First-principles data

CaLa2CoBi [Imma], -1% biaxial strain in the (001) plane by r2SCAN -> calculated band-gap energy 0.00 eV
NdHI₂ [R3m, #160] by rVV10 (remark: not the ground state) -> formation enthalpy -1.47 eV/atom
CaNiO₂ [P4/mmm, #123] by PBEsol+DMFT -> highest long-lived on-site d-electron moment in the paramagnetic (PM) phase 1.754 μB, maximum short-time (τ = 0) d-shell moment 1.830 μB
TaMoCo₅Ni [P4/mmm, #123] by LDA -> near-Fermi-level density of states (DOS, window half-width ≈ 0.2 eV) 0.853 states/eV per atom, largest atomic spin magnetic moment 0.000 μB
Fe₃C₂ [Cmcm, #63] by LDA (remark: doubtful: it includes the strain energy of another functional's geometry) -> formation enthalpy 0.04 eV/atom
In₃GaAl₂N₆ [Cm, #8] by PBEsol -> calculated band-gap energy 0.81 eV
Sr₄AuCu₃ [Pmm2, #25] by PBEsol -> formation enthalpy -0.21 eV/atom
BaMgAg₂Al [I-4m2, #119], uniaxial strain ∥ [110]: +1% by HSE12 -> calculated band-gap energy 0.00 eV
LiAcFeH₆ [P3m1, #156], uniaxial strain ∥ [0001]: -1% by r2SCAN (remark: doubtful) -> harmonic mean of the directional hole effective masses 7.201 m_e
NbW₇ [P4/mmm, #123], external pressure of 12 GPa by r2SCAN+SOC -> volume per atom 15.5 A^3/atom
Ca₄Al₂Ge₂AsP [Pm, #6] by HSE06 -> calculated smallest valence-to-conduction band gap at the same k-point 0.459 eV, median optical transition energy 3.577 eV
Cd₂HgS₂Te [Cm, #8] by Stillinger-Weber (force field) -> lowest zone-center optical phonon frequency (negative if imaginary) 69.96 cm-1
W₃TaB₄ [Amm2, #38], (100) biaxial strain, ε∥ = +3%, ε⊥ = 0 by PBEsol -> near-Fermi-level density of states (DOS, window half-width ≈ 0.2 eV) 0.349 states/eV per atom, energy difference ΔE with respect to the unstrained lattice 43.27 meV/atom, mean in-plane normal stress in the tension-positive convention 20.66 GPa
W₅Te₈ [C2/m, #12] by r2SCAN -> mean first-shell distance ⟨R⟩ for the W site 2.787 Å
Fe₃B [I-42m, #121], -1.2% equibiaxial strain in (100) by HISS -> calculated band-gap energy 0.00 eV
davemaoite (CaSiO₃) [Pm-3m, #221] by rigid-ion Morse (force field) -> volume per atom 9.7 A^3/atom; vs lab value: CaSiO3 (P-1): volume 13.36 Å³/atom (diffraction)